Calculated properties

r²SCAN predicts that a neutral selenium antisite on the tin site in RaAg₂SnSe₄ in I222 (32-site supercell, all Δμ = 0 relative to the elemental phases) has a formation energy of 2.78 eV.
HISS predicts that the (112̄0) face of Mg₆Pd₂Zn in P3̄m1 (9.2 Å slab) has a work function of 3.91 eV.
vdW-DF-cx gives YZr2Pd9 in P4/mmm a density of states within about 0.4 eV of the Fermi level of 0.157 states/eV per atom.
MACE-MPA-0 (machine-learned potential) predicts that Zr₄Ta₂C₅ in C2/m has a volume of 13.4 Å³ per atom.
HSE06 predicts that the (100) surface of KRuO4 in I41/a (8.5 Å film) (remark: doubtful: it includes the strain energy of another functional's geometry) has a surface energy of 0.30 J/m².
HSE06 gives the (100) face of YbNi₂Ge₂ in I4/mmm (6.0 Å slab) (remark: doubtful: it includes the strain energy of another functional's geometry) a surface energy of 1.27 J/m².
r²SCAN gives BaAuSb in P63/mmc a lattice constant a of 4.800 Å and a lattice constant c of 9.420 Å. Measurements on it find a = 4.746, c = 9.307 Å (293 K, diffraction).
LAK predicts that a neutral Al vacancy (site 2 of 2) in Ga3Al4As7 in Imm2 (28-atom cell, from the pure elements) (remark: doubtful: it includes the strain energy of another functional's geometry) has a formation energy of 4.20 eV.